CaYMg6 (Amm2, No. 38) by r²SCAN -> formation enthalpy -0.1 eV per atom
ordered MoTe0.5Se1.5 (P3m1, No. 156) by HSE -> calculated E_g 1.1 eV; vs measured: MoTe0.5Se1.5 (alloy, P63/mmc): optical gap = 1.42 eV (1 layer, photoluminescence peak)
CuGaSe2 (Pna21, No. 33) by HSE -> calculated E_g 1.5 eV; vs measured: CuGaSe2 (chalcopyrite): band gap = 1.7 eV (direct, approximate)
PbLaSe3 (P21/c, No. 14) by r²SCAN+rVV10 -> density ρ 6.49 g/cm3, energy relative to the most stable decomposition products 247 meV atom⁻¹, cohesive energy E_c 4.32 eV per atom, electronic density of states at the Fermi level N(E_F) 0.38 per eV per atom
BiInO4 (Cmmm, No. 65) by HSE06+D3 -> formation enthalpy -1.2 eV per atom
NiAgSn2 (P-3m1, No. 164) by r²SCAN -> density ρ 8.46 g/cm3, energy relative to the most stable decomposition products 41 meV atom⁻¹, cohesive energy E_c 3.57 eV per atom, electronic density of states at the Fermi level N(E_F) 0.38 per eV per atom
LiCaAs (Pnma, No. 62) by r²SCAN -> V/N 20 Å³/atom
LiSc2Rh3 (P-3m1, No. 164) by r²SCAN -> modulus of rigidity 49 GPa, tensile modulus 132 GPa
half-Heusler ScNiSb by r²SCAN+rVV10 -> formation enthalpy -1.0 eV per atom
Cu7In8SnS16 (I-4, No. 82) by r²SCANh -> V/N 22 Å³/atom
wurtzite MgSe (P63mc) by HSE -> calculated E_g 3.6 eV; vs measured: MgSe (zinc blende, F-43m): band gap = 4.05 eV (300 K)
α-GeS by rev-vdW-DF2 -> formation enthalpy -0.3 eV per atom; vs measured: formation enthalpy = -69 kJ/mol (298 K)
cuprite (Cu2O), B substituting for O by r²SCAN, against HSE06's band edges -> donor ionisation energy (E_C − E_D) 1.00 eV, acceptor transition level relative to the valence band maximum 1.42 eV, depth of the defect's deepest level from the nearer band edge 1.00 eV
Cs2S2O6 (P63mc) by r²SCAN -> calculated E_g 6.1 eV
β-VTeO4 (P21/c, No. 14), face: (0 1 0) by a learned potential, on slabs that it relaxed and DFT didn't -> area-weighted surface energy of the Wulff shape (MLIP-relaxed slabs, no DFT relaxation) 0.65 J m-2, Wulff area fraction of the main facet family from slabs relaxed with a machine-learning potential but not with DFT 33 %, flatness of the Wulff polyhedron based on surface slabs relaxed only with a machine-learned force field 1.28, Wulff shape elongation (MLIP-relaxed slabs, no DFT relaxation) 1.85, Wulff shape sphericity (MLIP-relaxed slabs, no DFT relaxation) 0.83, relative area of the {010} form in the equilibrium morphology (slabs optimised with a machine-learning force field, not by DFT) 31 %
V15WP64 (C2) by r²SCAN -> calculated E_g 0.2 eV
farringtonite (Mg3(PO4)2), (0 0 1) facet by r²SCAN -> surface formation energy 1.0 J m-2
Y16MnW7O48 (P1, No. 1) by r²SCAN -> formation enthalpy -3.2 eV per atom
GdNiZn (P-62m), (10-10) surface by r²SCAN -> surface formation energy 1.4 J m-2
CaMnGe2O6 (C2/c) by r²SCAN+U -> calculated minimum direct energy gap 2.21 eV
TmAgMo2O8 (P4/nnc, No. 126), (1 0 0) facet by r²SCAN (remark: 4f levels left out) -> ionization energy 7.7 eV
Ca3Pd7B2 (R-3m), (0001) surface by the study of a molecule's splitting in DFT (r²SCAN, on a path from the gas that only a learned potential relaxed) (remark: on (0001)) -> ΔE‡_diss from H2S(g) (r²SCAN) 0.00 eV
Yb3PbO (Pm-3m) by r²SCAN -> V/N 22 Å³/atom; vs measured: volume = 22.94 Å³/atom (diffraction)
Gd4Te7 (P2) by HSE -> calculated E_g 0.5 eV
Sr3CdGa8(SeO3)16 (P1, No. 1) by HSE -> V/N 14 Å³/atom
ZrCoCu (Imma), (301) surface by r²SCAN -> surface formation energy 2.0 J m-2
La2Ti2O7 (P21, No. 4), Ta substituting for Ti by the study of a defect (r²SCAN, against HSE06's band edges, with one trapped carrier's self-interaction removed) -> defect formation energy (DFE) with E_F at the center of the band gap, under defect-favoring growth conditions -1.61 eV
RbYP2O7 (P21/c, No. 14), (1 1 0) facet by r²SCAN -> ionization energy 6.4 eV
Ag2PbHgSe3S (Cm, No. 8) by r²SCAN+rVV10 -> K_0 40 GPa
Ni4Rh3 (I4/mmm) by r²SCAN -> formation enthalpy 0.0 eV per atom
Ca2CuZn2P3 (P63/mmc, No. 194) by r²SCAN -> ε_elec from r2SCAN 10.30
α-ThSi2-type LaGe2, (1 0 5) facet by r²SCAN -> surface formation energy 0.6 J m-2